Formula & Symmetry & Case & Functional & Remark & Result & experiment \\
\hline
SrZrO$_3$ & C2/c, No. 15 & - & hybrid DFT (HSE06) & - & cell volume per atom 15.5 Å³ per atom & SrZrO3 (Pnma): volume = 13.79 Å³/atom (diffraction) \\
Sc4H11F & Cm & neutral O interstitial, 32-atom cell & DFT (r2SCAN) & - & calculated widest band gap in the vicinity of the Fermi level 0.658 eV; calculated HOMO-LUMO gap 0.658 eV & - \\
Pb$_4$Sn$_2$SeTe$_5$ & P3m1, No. 156 & - & DFT (r2SCAN) & - & lattice parameter along the a axis 4.536 Å; unit cell dimension c 22.46 Å & - \\
geikielite (MgTiO$_3$) & R-3, No. 148 & point defect Ag$_{\mathrm{Mg}}$, substituted fraction x = 1/8 & DFT (r2SCAN) & - & net spin magnetisation per cell 1 Bohr magnetons; maximum local spin moment 0.443 Bohr magnetons & - \\
β-TaNO & P21/c & Lu substituting for Ta, 6.25% Lu & SOGGA & doubtful: the moment doesn't fit the electron count, so bands are partly filled on this k-mesh & net spin magnetisation per cell 1.092 Bohr magnetons; maximum local spin moment 0.148 Bohr magnetons & - \\
Ti3Au4 & I4/mmm & - & HSEsol & - & calculated energy band gap 0.00 eV & - \\
Ta$_4$Pt$_5$Zn & P4/mmm, No. 123 & (101) surface, d$_{slab}$ = 5.6 Å & r²SCAN+SOC & doubtful & density of states N(E) averaged over approximately E$_F$ ± 0.2 eV 0.706 states/eV per atom & - \\
Mo$_2$RhNi & Pmmm, No. 47 & (110) surface, d$_{slab}$ = 8.8 Å & DFT (r2SCAN) & - & work function Φ 4.90 eV & - \\
Co$_3$Cu & P4/mmm, No. 123 & - & DFT (PBEsol) & - & c$_{12}$ 103.2 GPa; c$_{13}$ 182.8 GPa; c$_{33}$ 275.3 GPa; c$_{44}$ 145.7 GPa; maximum local spin moment 1.651 Bohr magnetons; Hill-averaged Poisson ratio 0.311 & - \\
B2 CoAl & Pm-3m & Hf substituting for Al, 12.5% Hf & PBEsol+DMFT & - & max. long-lived d moment (PM state) 0.208 Bohr magnetons; maximum short-time (τ = 0) d-shell moment 1.346 Bohr magnetons & - \\
ThNiSi & I41md & (110) surface, 5.7 Å film & DFT (PBEsol) & - & work function Φ 3.60 eV & - \\
PtSnNb$_2$S$_8$ & Pm, No. 6 & two-dimensional crystal, 1 layer thick & r²SCAN+rVV10 & - & density of states N(E) averaged over approximately E$_F$ ± 0.2 eV 0.331 states/eV per atom & - \\
KSc2F7 & Cmmm & Ti substituting for Sc, 25% Ti & DFT (LDA) & - & net spin magnetisation per cell 1 Bohr magnetons; maximum local spin moment 0.850 Bohr magnetons & - \\
In$_2$O$_3$ & C2/m, No. 12 & (001) surface, d$_{slab}$ = 19.8 Å & DFT (r2SCAN) & - & surface energy γ 0.97 J m-2 & - \\
TiTaCo$_2$Al$_2$Ni$_2$ & Cm, No. 8 & - & MACE-MPA-0 (machine-learned potential) & - & cell volume per atom 13.1 Å³ per atom & - \\
MnFe$_2$Ni & P-6m2, No. 187 & - & PET-OMat-S (machine-learned potential) & without LO-TO splitting & highest-frequency Γ mode without LO–TO splitting 286 cm⁻¹ & - \\
Zr$_2$NbRh & P4/mmm, No. 123 & (110) surface, d$_{slab}$ = 9.3 Å & DFT (r2SCAN) & - & average nearest-neighbor distance 2.769 Å; z$_{max}$ − z$_{min}$ of the slab's atomic positions 7.146 Å; minimum interatomic distance 2.696 Å & - \\
Y$_6$Rh$_5$Ga & Immm, No. 71 & (001) surface, d$_{slab}$ = 21.7 Å & DFT (r2SCAN) & - & calculated energy band gap 0.00 eV & - \\
RbLi2SbSe4 & I-42m & neutral Kr interstitial, 64-atom cell, from the pure elements & DFT (r2SCAN) & - & defect formation enthalpy ΔH$_f$ 1.44 eV & - \\
In$_2$AlPAs$_2$ & P-3m1, No. 164 & neutral point defect In$_{\mathrm{Al}}$, 24-atom host supercell, chemical potentials taken from the elemental phases & hybrid DFT (HSE06) & doubtful: it includes the strain energy of another functional's geometry & defect formation enthalpy ΔH$_f$ 0.45 eV & - \\
V$_3$CrMn & Cmcm, No. 63 & (001) surface, d$_{slab}$ = 4.0 Å & DFT (r2SCAN) & - & work function Φ 4.69 eV & - \\
Nb$_4$Mo$_8$IrRh$_3$ & Cm, No. 8 & - & hybrid DFT (HSE06) & - & calculated energy band gap 0.00 eV & - \\
Ti$_2$TaFe & P4/mmm, No. 123 & - & hybrid DFT (HSE06) & - & calculated energy band gap 0.00 eV & - \\
Y$_4$Ga$_2$O & I4/mmm, No. 139 & (100) surface, d$_{slab}$ = 6.7 Å & BEEF-vdW & - & density of states N(E) averaged over approximately E$_F$ ± 0.2 eV 1.061 states/eV per atom & - \\